DFT results

ordered Hf0.75Zr0.25O2 (#38), neutral O vacancy defect (site 4 of 6), 24-site supercell / DFT-r2SCAN / calculated largest eigenvalue gap in the neighborhood of the Fermi level 2.893 eV / calculated occupied-unoccupied gap 1.533 eV
CrSiTe3, neutral Cr vacancy defect in a sheet, 30-site supercell / DFT-r2SCAN (remark: doubtful: the moment doesn't fit the electron count, so bands are partly filled on this k-mesh) / calculated largest eigenvalue gap in the neighborhood of the Fermi level 0.439 eV / calculated occupied-unoccupied gap 0.000 eV
Ga4AlP4As (#8), substitutional Si impurity at the Ga site (site 1 of 4), 1 in every 12 substituted / DFT-PBEsol / calculated largest eigenvalue gap in the neighborhood of the Fermi level 0.968 eV / calculated occupied-unoccupied gap 0.000 eV
rutile GeO2, substitutional P impurity at the O site, 1 in every 16 substituted / r2SCAN0 (remark: doubtful) / calculated largest eigenvalue gap in the neighborhood of the Fermi level 2.360 eV [measured: undoped GeO2 (rutile, P42/mnm): band gap 4.68 eV (10 K, optical absorption)]
Hf2ZrTiO8 (#82), substitutional Si impurity at the Ti site, 1 in every 4 substituted / DFT-PBE / calculated largest eigenvalue gap in the neighborhood of the Fermi level 3.341 eV / calculated occupied-unoccupied gap 3.341 eV
Al4TeSeS2 (P3m1), Ge substituting for Al (site 1 of 4), 1 in 16 / DFT-HSE06 (remark: doubtful) / calculated largest eigenvalue gap in the neighborhood of the Fermi level 0.320 eV / total spin magnetic moment of the cell 0.500 μ_B / largest single-site spin moment (m_max) 0.011 μ_B
Al6P5As (#156), neutral P vacancy defect (site 2 of 5), 48-site supercell / PBE0 / calculated largest eigenvalue gap in the neighborhood of the Fermi level 0.451 eV / calculated occupied-unoccupied gap 0.000 eV
H4AsF (#186), substitutional O impurity at the F site, 1 in every 6 substituted / DFT-PBE / calculated largest eigenvalue gap in the neighborhood of the Fermi level 2.874 eV / calculated occupied-unoccupied gap 1.435 eV
ScInO3 (#148) / DFT (LDA) / calculated largest eigenvalue gap in the neighborhood of the Fermi level 2.888 eV / calculated occupied-unoccupied gap 2.888 eV
Na2BrCl (P4/mmm), neutral Cl-on-Br antisite, 32-atom cell / HSE06@PBE / calculated largest eigenvalue gap in the neighborhood of the Fermi level 5.756 eV / calculated occupied-unoccupied gap 5.756 eV
LaTa3O9 (#12), substitutional Cl impurity at the O site (site 2 of 7), 1 in every 18 substituted / DFT-PBE / calculated largest eigenvalue gap in the neighborhood of the Fermi level 2.580 eV / calculated occupied-unoccupied gap 0.000 eV [measured: undoped LaTa3O9 (perovskite): band gap 3.87 eV]
K2TaNbO6 (#123) / DFT-PBEsol / calculated largest eigenvalue gap in the neighborhood of the Fermi level 1.502 eV / calculated occupied-unoccupied gap 1.502 eV [measured: KTa0.5Nb0.5O3 (alloy): band gap 3.6 eV]